Simulation summary

ZrSiO4 (I41/amd)
functional: PBE
volume: 11.2 Å³/atom
experiment: volume = 10.99 Å³/atom (diffraction)

PbYCuS3 (Cmcm)
functional: HSE06
energy of formation: -1.26 eV/atom

SiHTe (P64)
functional: r2SCAN
density: 2.68 g/cm³
cohesive energy: 3.12 eV/atom

GdMgCuAu (F-43m)
functional: PBE
largest atomic moment: 6.99 μB
magnetisation: 0.00 T
size of the spin polarisation at Fermi level: 0.0 %
lead of parallel spins over the best other order: -3 meV per magnetic atom